r2SCAN meta-GGA gives CdZnSe2 in P3m1 an average volume per atom of 25.6 A^3/atom. r2SCAN-L gives S6SrW2 in C2/m a calculated Eg of 0.73 eV. MS-B86bl gives MoNb2S8Ta in P-6m2 ([1-100] axis strained uniaxially by +3%) a mean density of states in a window of roughly ±0.4 eV centred on EF of 0.514 states/eV per atom. PBEsol+DMFT predicts that CoHf2N2 in I4/mmm has a calculated Eg of 0.00 eV. SOGGA gives BiCa2CdSb in Cmc2_1 (remark: doubtful: it includes the strain energy of another functional's geometry) a ΔHf of -0.71 eV per atom. PBEsol+DMFT gives MnAl2TiO6 in R3 (+1% biaxial strain in the (0001) plane, other dimensions held) (remark: not the ground state) a calculated Eg of 3.52 eV. r2SCAN+rVV10 gives Ge2Ru3SiZr3 in P-62m a ΔHf of -0.95 eV per atom. DFT (PBEsol) gives Be2Cd3STe4 in Cm a calculated Eg of 1.16 eV. v2-sregTM gives Ir2TaV in I4mm a mean density of states in a window of roughly ±0.4 eV centred on EF of 0.932 states/eV per atom. r2SCAN+D3(BJ) gives CH3SiNO in Pnma (4 GPa) a length of lattice vector a of 7.464 Å, a lattice constant b of 5.698 Å, a c of 6.499 Å, a crystal density of 1.758 g cm⁻³, a mean distance to the closest neighbouring atom of 1.342 Å and a shortest N–neighbor distance in the first coordination shell of 1.189 Å. When CH3SiNO (Pnma) is measured, a = 7.96, b = 6.52, c = 7.1 Å (single crystal, 138 K, single-crystal X-ray diffraction, on the paper's own axes). SevenNet-l3i5 (machine-learned potential) gives CsCl-type NiTi (16 GPa) an average volume per atom of 12.5 A^3/atom. In experiments on NiTi (P21/m) at ambient pressure, the volume is 13.73 Å³/atom (diffraction). r2SCAN+D3(BJ) gives C4H5BrN2O in P-1 (4 GPa) a lattice constant b of 6.605 Å, a c of 6.572 Å, a crystal density of 2.502 g cm⁻³, a mean distance to the closest neighbouring atom of 1.224 Å, a shortest H–neighbor distance in the first coordination shell of 1.007 Å and a longest H–X distance (X = first-shell neighbor) of 1.091 Å. DFT-LDA predicts that Hg4SeTe4Zn in Imm2 has a ΔHf of -0.14 eV per atom. HSE06 hybrid DFT gives Mg2O7Ta2 in C2/m ([100] axis strained uniaxially by -1%) a calculated smallest direct gap of 5.574 eV and a median optical transition energy of 10.46 eV. r2SCAN meta-GGA predicts that Nb2Ta2W3 in R-3m has a B0 of 240 GPa. DFT-LDA gives Nb2MnIr2NiAl2 in P-4m2 (remark: doubtful: it includes the strain energy of another functional's geometry) a ΔHf of -0.53 eV per atom.